Simulation summary

FeRhAl2 (110) surface in Pmmn, No. 59 by r²SCAN -> surface energy per unit area 1.6 J m-2
ordered ZnTe0.5S0.5 in I4/mmm, No. 139 by r²SCAN+rVV10 -> total magnetic moment per atom 0.0 μ_B/atom
PtSc2O5 in C2/c, No. 15, NSP calculation by r²SCAN -> volume 12 Å³ per atom
Ag2CuPO4 in P-1, No. 2 by r²SCAN+rVV10 (remark: the magnetic order is undecided) -> total magnetic moment per atom 0.1 μ_B/atom
LiScCr2Si2 in P4mm, No. 99, double counting: fixed, bands: r2scan, kelvin: 600 by r²SCAN+DMFT at 600 K with a fixed double counting, paramagnetic -> charge gap of the paramagnetic DMFT solution 0.0 eV, correlation-induced mass enhancement calculated with DMFT 1.44, largest persistent on-site moment along one axis in the paramagnetic DMFT solution 0.50 μ_B, largest equal-time local moment along one axis in DMFT 2.02 μ_B
Ta2Fe3Ge in P6_3/mmc, No. 194 by r²SCAN -> modulus of rigidity 105 GPa, Young's modulus 266 GPa
ZrMn3Rh4Ga2 in R-3m, No. 166 by r²SCAN -> volumetric mass density 9.15 g/cc, E_hull (compound itself excluded from the hull) 24 meV atom⁻¹, cohesive energy 4.93 eV per atom, N(E_F) 0.59 per eV per atom
Cr2Se2S in Pbcn by r²SCAN+rVV10 -> total magnetic moment per atom 1.2 μ_B/atom
BeMnAl2O6 in Pnma by a learned potential, quasi-harmonic to first order, on a structure that the potential relaxed and DFT didn't -> average linear thermal expansion coefficient at 300 K (machine-learning potential) 5.3 10⁻⁶/K, mean linear thermal expansion coefficient from 300 to 1000 K predicted by a machine-learning potential 7.5 10⁻⁶/K, mean Grüneisen constant at 300 K using a machine-learned force field 1.21, thermal pressure coefficient αK_T at 300 K (MLIP) 3.69 MPa/K, lattice thermal expansion coefficient (1/a)(da/dT) at 300 K with an ML potential 5.3 10⁻⁶/K, linear thermal expansion coefficient along the b axis at 300 K from a machine-learned potential 4.8 10⁻⁶/K
tetragonal spinel CoV2O4 by r²SCAN+U -> bulk modulus K 187 GPa; vs experiment: CoV2O4 (cubic normal spinel, paramagnetic, Fd-3m): bulk modulus = 178.5 GPa (powder, 295 K, synchrotron XRD in diamond anvil cell)
δ-Ni2Al3 in P-3m1, No. 164 by r²SCAN -> volume 13 Å³ per atom
Hf2P in P-62m by r²SCAN+rVV10 -> volume 18 Å³ per atom
MnCr2Te4 in Fd-3m by r²SCAN+rVV10 -> volume 27 Å³ per atom
Ti3Nb2Mn6Al in P-3m1 by r²SCAN -> heat of formation -0.1 eV per atom
Cd3NiCr8S16 (011) surface in Cc, No. 9 by r²SCAN (remark: may be polar) -> surface energy per unit area 0.9 J m-2
TiCo2Zn in Fm-3m by r²SCAN -> heat of formation -0.3 eV per atom